As measured, ZrS2 (P-3m1) has an electronic permittivity of 9.23 (in the basal plane, infrared reflectivity). We ran PBE0 on 1T-ZrS2 [P-3m1] and found that its high-frequency dielectric constant is 6.06.

When orthoferrite TmFeO<sub>3</sub> (on the r2SCAN+D4 structure) is calculated with HSE (remark: on the structure from r²SCAN+D4), the high-frequency dielectric constant is 4.94.

In experiments on NiO (Fm-3m), the electronic permittivity is 5.4. When rock-salt NiO (on the r2SCAN+U structure) is calculated with r2SCAN+U with independent particles and G0W0's gap, the high-frequency dielectric constant is 5.26.

When Mg2Sn (Fm-3m) is measured, the electronic permittivity is 15.5. We ran r2SCAN with spin-orbit coupling on antifluorite Mg2Sn [Fm-3m] (on the r2SCAN structure) (remark: by independent particles and with the shift to HSE06's gap) and found that its high-frequency dielectric constant is 15.5.

In experiments on SnS (Pnma), the electronic permittivity is 14 (single crystal, along c, 300 K, oscillator fit to polarised far-infrared reflectivity). We ran revPBE+D3 on alpha-SnS [Pnma] and found that its high-frequency dielectric constant is 18.2.

We ran B3LYP on Na2WO4 [Fd-3m] and found that its high-frequency dielectric constant is 2.63.

Experiment gives RbF (Fm-3m) an electronic permittivity of 1.96 (square of refractive index). When rock-salt RbF is calculated with HSE06+D3, the high-frequency dielectric constant is 2.02.

We ran r2SCAN0 on BeAl2O4 [Pnma] and found that its high-frequency dielectric constant is 2.87.

When ErFeO<sub>3</sub> [Pnma] is calculated with PBE+U, the high-frequency dielectric constant is 6.24.

In the lab, BaSe (Fm-3m) shows an electronic permittivity of 4.9 (rock-salt). We ran B3LYP on B1 BaSe and found that its high-frequency dielectric constant is 4.50.

Experimentally, BaS (Fm-3m) has an electronic permittivity of 4.5 (rock-salt). When B1 BaS (on the r2SCAN+rVV10 structure) is calculated with GGA-PBEsol (remark: on the structure from r²SCAN+rVV10), the high-frequency dielectric constant is 4.91.

We ran r2SCAN+D3 on BaSm<sub>2</sub>ZnO<sub>5</sub> [Pnma] and found that its high-frequency dielectric constant is 4.32.

As measured, Bi2S3 (Pnma) has an electronic permittivity of 10.9 (orthorhombic). When orthorhombic Bi<sub>2</sub>S<sub>3</sub> is calculated with PBE0, the high-frequency dielectric constant is 9.73.

We ran B3LYP on double perovskite Ba<sub>2</sub>YbTaO<sub>6</sub> and found that its high-frequency dielectric constant is 4.08.

When CoNb<sub>2</sub>O<sub>6</sub> [Pbcn] (on the r2SCAN structure) is calculated with HSE (remark: on the structure from r²SCAN), the high-frequency dielectric constant is 5.02.

Experimentally, TlBr (Pm-3m) has an electronic permittivity of 5.4 (from n squared). When CsCl-type TlBr [Pm-3m] is calculated with HSEsol, the high-frequency dielectric constant is 5.73.